Calculated properties

According to PET-MAD-S 1.6+D3(BJ) (machine-learned potential), orthorhombic TaIrTe₄ (space group Pmn2₁) has a V/N of 26 A^3/atom.
At the SevenNet-l3i5 (machine-learned potential) level, monoclinic AlNbO₄ shows a V/N of 12 A^3/atom.
According to PET-OMAD-S (machine-learned potential), trigonal CdZn₂Se₃ (space group P3m1) has a V/N of 24 A^3/atom.
According to PBEsol, monoclinic Hf₄ZrSc₃Si₄Ge₄ (space group Cm) has a V/N of 18 A^3/atom.
According to rev-vdW-DF2, chalcopyrite CuAlS₂ (space group I4̄2d) has a V/N of 19 A^3/atom. When it is measured, the volume is 18.57 Å³/atom (diffraction).
At the PBEsol level, layered hexagonal AlN (space group P63/mmc) shows a V/N of 10 A^3/atom. In the lab, AlN (P63mc) shows a volume of 10.43 Å³/atom (diffraction).
According to LDA, CaMgSiCO6 (space group R3) has a V/N of 11 A^3/atom.
At the r2SCAN+D3(BJ)-ATM level, trigonal AlGaI₆O₁₈ (space group P3) shows a V/N of 14 A^3/atom.
At the r2SCAN level, orthorhombic TaNbW₁₂ (space group Cmmm) shows a V/N of 16 A^3/atom.
At the MS2 level, tetragonal Hf₂CN (space group P4/mmm) shows a V/N of 12 A^3/atom.
At the PBE+D3(BJ) level, ReSSe (space group P-3m1) shows a V/N of 18 A^3/atom.
According to PBE, orthorhombic LaNi₂Pt₃ (space group Cmmm) has a V/N of 17 A^3/atom.